{"formula": "TaPd6Sb", "sg": "P4/mmm, no. 123", "xc": "TASK", "computed band gap [eV]": 0.00}
{"formula": "CaVO2H", "sg": "P4/mmm, no. 123", "xc": "HSE06", "remark": "not the ground state; doubtful", "computed band gap [eV]": 0.00}
{"formula": "SiC2N4", "sg": "Pn-3m, no. 224", "case": "external pressure of 3 GPa", "xc": "HSE06", "computed band gap [eV]": 5.56}
{"formula": "Ga6ScAlO12", "sg": "R-3, no. 148", "xc": "HSE06", "computed band gap [eV]": 4.71}
{"formula": "CaCdOS", "sg": "P6_3mc, no. 186", "case": "lattice parameters set to CaCdOSe values", "xc": "r2SCAN", "computed band gap [eV]": 2.08}
{"formula": "orthorhombic antimony trisulfide", "xc": "PBEsol+D3(BJ)", "computed band gap [eV]": 1.24, "lab value": "band gap 1.7 eV (orthorhombic stibnite, single crystal, optical absorption)"}
{"formula": "wurtzite magnesium telluride", "sg": "P6_3mc, no. 186", "xc": "HSE06", "computed band gap [eV]": 3.30, "lab value": "band gap 3.49 eV (β, wurtzite, direct)"}
{"formula": "CaLaPdZn2", "sg": "Imm2", "xc": "HSE06", "computed band gap [eV]": 0.00}